First-principles data

Compound & Space group & System & observed & Theory & Remark & Result \\
\hline
SnTiO$_{4}$ & No. 149 & - & - & WC & - & calculated band gap 3.41 eV \\
NiIn$_{4}$(110) surface & No. 68 & 8.2 Å film & - & DFT (PBE) & doubtful: it includes the strain energy of another functional's geometry & surface energy σ 0.69 J/m² \\
Zr$_{2}$IrAuSn$_{2}$ & No. 160 & - & - & DFT (PBEsol) & - & average electron effective mass 0.61 m_e \\
Ti$_{3}$Cr$_{2}$N$_{5}$(100) surface & No. 12 & 12.6 Å film & - & PET-OMat-S (machine-learned potential) & - & surface energy σ 2.00 J/m² \\
Bi$_{4}$O$_{4}$TeSe & No. 65 & - & - & DFT (PBEsol) & - & atomic volume 19.1 Å³ per atom \\
InAgTe$_{2}$(100) surface & No. 113 & 3.7 Å film & - & DFT (PBE) & - & EA 4.47 eV \\
Li$_{2}$SiMoTe$_{6}$ & No. 8 & - & - & hybrid DFT (HSE06) & - & calculated largest energy gap near the Fermi level 0.617 eV; calculated E$_{gap}$ (HOMO-LUMO) 0.617 eV \\
Zr2Si & I4/mcm & - & - & DFT (PBE) & - & DOS within ~0.2 eV of E$_{F}$ 0.500 states/eV per atom \\
Si$_{5}$GeN$_{8}$ & No. 6 & $\mathrm{Al_{Si}}$ center (site 1 of 5), 1 in 10 & - & MACE-MPA-0 (machine-learned potential) & - & ΔE$_{sub}$ 0.85 eV \\
NaNCO(11-20) surface & No. 160 & 3.5 Å film & - & DFT (LDA) & - & average distance from each atom to its closest neighbor 1.443 Å; film thickness (nucleus to nucleus) 1.862 Å; minimum interatomic distance 1.183 Å \\
rock salt manganous oxide & No. 225 & - & volume = 10.98 Å³/atom (diffraction) & SevenNet-0 (machine-learned potential) & not the ground state & atomic volume 11.4 Å³ per atom \\
Tl$_{2}$SnCl$_{6}$ (thallium hexachlorostannate) & No. 225 & - & refractive index = 1.886 (powder, at 589 nm, grain immersion in white light) & DFT (PBEsol) & - & average electronic part of the relative permittivity 4.055; long-wavelength refractive index n$_{∞}$ averaged over polarisation directions 2.014; optical birefringence (extraordinary minus ordinary) 0.000 \\